Computed values

compound & symmetry & system & method & remark & ω_max(Γ) [cm⁻¹] & experimental value \\
\hline
monoclinic Na2YBiTe3Se & #6 & ε_biax = -2% in the (010) plane & r²SCAN & without LO-TO splitting & 181 & - \\
Ta5Mo & P4/mmm & - & PET-MAD-S 1.6 (machine-learned potential) & without LO-TO splitting & 192 & - \\
tetragonal Zr2Co & #140 & - & HSE03 & without LO-TO splitting & 206 & - \\
tetragonal PbCdSn2Sb4 & #82 & ε_biax = -0.8% in the (001) plane & PBEsol & without LO-TO splitting & 167 & - \\
cubic Mg2Si & #225 & uniaxial strain ∥ [001]: -1.2% & PBEsol & without LO-TO splitting & 286 & unstrained Mg2Si (Fm-3m): highest zone-centre phonon = 266.9 cm⁻¹ (300 K, infrared-active TO mode) \\
cubic TiRuNiAl & #216 & - & PET-OMAD-S (machine-learned potential) & without LO-TO splitting & 324 & - \\
hexagonal MoN & #194 & - & LDA & without LO-TO splitting & 630 & - \\
trigonal Au2AgGa2 & #164 & - & r²SCAN & without LO-TO splitting & 172 & - \\
orthorhombic K5H4I & #71 & - & PET-MAD-S 1.6+D3(BJ) (machine-learned potential) & without LO-TO splitting & 712 & - \\
triclinic ordered InSe2.5S0.5 & #1 & - & LDA & without LO-TO splitting & 298 & - \\
tetragonal ZrNi2B2 & #139 & - & PBEsol & without LO-TO splitting & 671 & - \\
ScInAl2N4 & P-4m2 & -1.2% biaxial strain in the (100) plane & r²SCAN & without LO-TO splitting & 767 & - \\
L12 ZrPt3 & Pm-3m & +1.5% biaxial strain in the (001) plane & MACE-MPA-0 (machine-learned potential) & without LO-TO splitting & 182 & - \\
tetragonal CaLuZn & #107 & - & HSE06 & without LO-TO splitting & 165 & - \\
AlAg2InO4 & P-3m1 & - & PET-OMAD-S+D3(BJ) (machine-learned potential) & without LO-TO splitting & 694 & - \\
tetragonal BaNi2P2 & #139 & ε_biax = +2.4% in the (001) plane & PBEsol & without LO-TO splitting & 335 & - \\